DFT results

* Cr4CoNiB4 [Pmmn], 2 + 2 superlattice: DFT-PBEsol volume per atom 8.6 Å3/atom
* NbAs2 [C2/m]: rVV10 (remark: doubtful: it includes the strain energy of another functional's geometry) formation energy from the elements -0.42 eV/atom
* Ca2SnPbAsP [Pm], 2 + 2 superlattice: PET-OMAD-S (machine-learned potential) formation energy from the elements -0.70 eV/atom
* Ba2ScBiN6 [P4/mmm], 2 + 2 superlattice: DFT-r2SCAN formation energy from the elements 0.38 eV/atom
* Zn2Si [Fm-3m]: DFT-HSE06 formation energy from the elements 0.13 eV/atom
* TiSnS4 [I-4], 1 + 1 superlattice: DFT-r2SCAN volume per atom 26.9 Å3/atom
* HfTi2N [Cmc21]: DFT-r2SCAN formation energy from the elements -1.06 eV/atom
* HfZrSn2S8 [P2/m], 1 + 1 superlattice: r2SCAN+rVV10 photon energy at which the absorption coefficient reaches 10 μm⁻¹ 1.990 eV, reflectivity R(λ = 589 nm) 31.10 %, optical constant n at 589 nm 3.404, extinction coefficient at 589 nm 0.605, optical constant n at 193 nm 2.574, extinction coefficient at 193 nm 2.136
* Pt2In3 [P-3m1]: DFT-r2SCAN volume per atom 20.2 Å3/atom
* Na2ZnFeF6 [C2/m], 1 + 1 superlattice: DFT-r2SCAN maximum atom-resolved spin moment 3.604 Bohr magnetons
* TiV2MoN2 [Imm2]: DFT-PBEsol volume per atom 11.1 Å3/atom
* SrNiPdGaSi [P4/nmm], 1 + 1 superlattice: AM05 density of states within about 0.4 eV of the Fermi energy 0.569 states/eV per atom
* δ′-Ti2N [I41/amd]: GFN1-xTB (tight binding) volume per atom 12.2 Å3/atom; vs experimental value: volume = 12.58 Å³/atom (diffraction)
* FeNiCo6Al4 [Pmmm], 1 + 1 superlattice: PET-OMat-S (machine-learned potential) bulk modulus K 177 GPa
* KO [Cmce]: DFT-PBEsol volume per atom 18.6 Å3/atom; vs experimental value: volume = 19.10 Å³/atom (diffraction)
* HfTiRhAu3 [P4mm], 2 + 2 superlattice: rMS-RPBEl formation energy from the elements -0.67 eV/atom
* Mg2C [Fm-3m]: DFT-HSE06 calculated band gap 1.40 eV
* CaCuSb [F-43m]: DFT (LDA) calculated band gap 0.00 eV
* Na2RhSbSe4 [P2/m], 1 + 1 superlattice: PET-OMat-S (machine-learned potential) G_VRH 21.59 GPa, VRH Young's modulus 55.15 GPa, Voigt-Reuss-Hill Poisson ratio ν_VRH 0.277, polycrystalline P-wave velocity 3.708 km s⁻¹, shear sound speed (polycrystalline) 2.059 km s⁻¹, elastic Debye temperature θD 237.0 K
* SnMoO4 [I41md]: DFT-PBEsol density of states within about 0.4 eV of the Fermi energy 0.286 states/eV per atom, spin polarization near the Fermi level 31.02 %, maximum atom-resolved spin moment 1.583 Bohr magnetons
* CaTiSb2 [R-3m]: DFT-HSE06 density of states within about 0.4 eV of the Fermi energy 0.237 states/eV per atom
* Ga2TeS [P63mc]: r2SCAN+D3(BJ) electron effective mass 0.20 m₀
* cubic CaGeO3 perovskite [Pm-3m]: DFT-HSE06 electron effective mass 0.24 m₀
* Rb2SrCaP2 [P-4m2]: PET-OMat-S (machine-learned potential) C44 4.81 GPa, largest normal-mode wavenumber at the simulation cell's Brillouin-zone center 220.5 cm⁻¹, Voigt-Reuss-Hill Poisson ratio ν_VRH 0.308, polycrystalline P-wave velocity 3.453 km s⁻¹, shear sound speed (polycrystalline) 1.820 km s⁻¹, elastic Debye temperature θD 184.1 K